Within DFT-PBE, tetragonal CNbSiTa in P4/mmm is found to have an energy of formation of 0.06 eV/atom.

TlMnF3 in Pm-3m (on the lattice of KMnF3) was studied in DFT-PBEsol, where its net moment equals 1.00 μB/atom.

rhombohedral MgO$_{3}$Ti in R3m was studied in DFT (r2SCAN) (remark: without LO-TO splitting), where its top optical phonon equals 736 cm-1. When MgO3Ti (R-3) is measured, the highest zone-centre phonon is 714 cm⁻¹ (powder, 293 K, Raman spectroscopy).

Within DFT-PBE, trigonal CGe$_{2}$Si$_{2}$Zr in P3m1 (remark: doubtful: it includes the strain energy of another functional's geometry) is found to have an energy of formation of 0.14 eV/atom.

Within optB86b-vdW, orthorhombic Ca$_{2}$O$_{6}$SnTi in Pmm2 is found to have a volume of 12.7 Å³/atom.

trigonal BInSb$_{2}$ in P3m1 ((11$\bar{2}$0)-plane biaxial strain: +1.6%) was studied in MACE-MPA-0 (machine-learned potential), where its energy relative to the unstrained cell equals 3.413 meV/atom and its mean in-plane stress, positive in tension equals 1.259 GPa.

Within PBE+D3(BJ), W4Se7Te in Cm (-0.8% uniaxial strain along [010]) is found to have a hole mass (harmonic mean over directions) of 0.922 m_e, an energy relative to the unstrained cell of 0.803 meV/atom and a uniaxial stress, positive in tension of -1.529 GPa.

Within DFT-PBE, marcasite FeTe2 in Pnnm (remark: doubtful: the gap is so narrow that the bands may be crossed or inverted) is found to have a computed smallest direct gap of 0.591 eV.